formula; space group; system; method; remark; result; lab value
yttrium scandate; #161; -; r²SCAN; -; "shear modulus 78 GPa; Young's modulus 200 GPa"; -
MgTa4N3; R-3m; partner: GaN(10-10); r²SCAN; -; "work of adhesion to GaN(10−10) by r2SCAN 2.10 J/m²; wetting ratio with GaN(10−10) by r2SCAN 0.52"; -
InGaAs (In content 37.5%)/InAlAs (In content 31.25%) heterostructure, pseudomorphic on In0.375Al0.625As(001); -; -; HSE06 + spin-orbit coupling; -; "electron barrier from the first layer into the second 0.763 eV; hole barrier from the first layer into the second 0.345 eV; calculated first layer's gap 0.726 eV; calculated second layer's gap 1.83 eV"; -
ZrS2 on HfS2; -; -; r²SCAN+rVV10 with HSE06 band edges; -; electron barrier from the lower sheet into the upper -0.134 eV; -
3C-Ag(111)/rhombohedral InF3(01-12) junction, fit 2; -; -; r²SCAN+rVV10; -; "shortest distance across 2.31 Å; interface dipole -2.88 eV"; -
orthorhombic calcium tin oxide; -; -; r²SCAN; -; "shear modulus 89 GPa; Young's modulus 227 GPa"; shear modulus 89.3 GPa (powder, ultrasonic interferometry)
zirconium tungsten silicide ZrWSi; #189; -; GGA-PBEsol; -; volume 16.4 Å³ per atom; -
InGaAs (In content 75%)/In0.125Al0.875As0.6875Sb0.3125 heterostructure, pseudomorphic on AlAs0.25Sb0.75(001); -; -; HSE06 + spin-orbit coupling; -; "electron barrier from the first layer into the second 1.04 eV; hole barrier from the first layer into the second 0.0339 eV; calculated first layer's gap 0.319 eV; calculated second layer's gap 1.39 eV"; -
B1 LiH(100)/orthorhombic Bi2TeO5(100) junction; -; -; r²SCAN+rVV10; -; "work of separation 0.423 J/m²; shortest distance across 2.05 Å; interface dipole 0.461 eV"; -
cubic NaCl(100)/P-AuBr(001) junction; -; -; r²SCAN+rVV10; -; "work of separation 0.163 J/m²; shortest distance across 3.39 Å; interface dipole 0.181 eV"; -
InGaAs (In content 50%)/InAlP (In content 43.75%) heterostructure, pseudomorphic on In0.375Ga0.625As(001); -; -; HSE06 + spin-orbit coupling; -; "electron barrier from the first layer into the second 0.495 eV; hole barrier from the first layer into the second 0.666 eV; calculated first layer's gap 0.708 eV; calculated second layer's gap 1.87 eV"; -
cubic MgAl2O4(111)/rhombohedral MnTiO3(01-12) interface; -; -; r²SCAN+rVV10 with HSE06 band edges; -; "valence offset (film less substrate) -1.68 eV; conduction offset (film less substrate) 2.23 eV"; -
Pnma PbCl2(100) on F-43m CdTe(100); -; -; r²SCAN+rVV10 with HSE06 band edges; -; "valence offset (film less substrate) -2.05 eV; conduction offset (film less substrate) 0.913 eV"; -
Fm-3m BaO(100) on Pnma YScO3(001), fit 3; -; -; r²SCAN+rVV10; -; "work of separation 0.929 J/m²; shortest distance across 2.12 Å; interface dipole -2.00 eV"; -
cubic AlP(100)/chalcopyrite CaGeN2(001) interface; -; -; r²SCAN+rVV10 with HSE06 band edges; -; "valence offset (film less substrate) 0.761 eV; conduction offset (film less substrate) -0.983 eV"; -
orthorhombic YF3(010)/tetragonal CuGaS2(110) junction; -; -; r²SCAN+rVV10; -; "work of separation 0.269 J/m²; shortest distance across 1.89 Å; interface dipole -0.374 eV"; -
P4/nmm LaOF(100) on Pca21 ZrO2(110); -; -; r²SCAN+rVV10 with HSE06 band edges; -; "valence offset (film less substrate) -0.216 eV; conduction offset (film less substrate) 0.676 eV"; -
orthorhombic SrSnO3(010)/cubic KZnF3(100) junction; -; -; r²SCAN+rVV10; -; "work of separation 2.19 J/m²; shortest distance across 1.93 Å; interface dipole -1.41 eV"; -
Fm-3m Pb(110) on R-3c InF3(0001); -; -; r²SCAN+rVV10; -; "shortest distance across 2.24 Å; interface dipole -1.65 eV"; -
ScHfOsAl intermetallic; #216; -; r²SCAN; -; volume 17.7 Å³ per atom; -
face-centered cubic Pt(111)/cubic Rb2SnCl6(111) stack; -; -; r²SCAN+rVV10 with HSE06 band edges; this method failed a lab check: a barrier's change between two metals on one substrate; "electron barrier 0.660 eV; hole barrier 3.12 eV"; -
sodium copper tantalum oxide Na3CuTa4O12; #115; -; r²SCAN; -; "strain at the best match to Si(001) that keeps its symmetry 0.0 %; smallest cell that fits Si(001) within 2% 59 Å²; strain at the best simple match to Si(001) that keeps its symmetry 0.0 %; strain at the best simple match to Si(001) 0.0 %"; -
InAs/AlAsSb (Sb content 87.5%) heterostructure, pseudomorphic on GaSb(110); -; -; HSE06 + spin-orbit coupling; -; "electron barrier from the first layer into the second 1.41 eV; hole barrier from the first layer into the second -0.144 eV; calculated first layer's gap 0.253 eV; calculated second layer's gap 1.52 eV"; -
hafnium nickel aluminum antimonide Hf6NiAlSb; #174; (12-30) face, NSP calculation; r²SCAN; -; surface energy 1.99 J/m²; -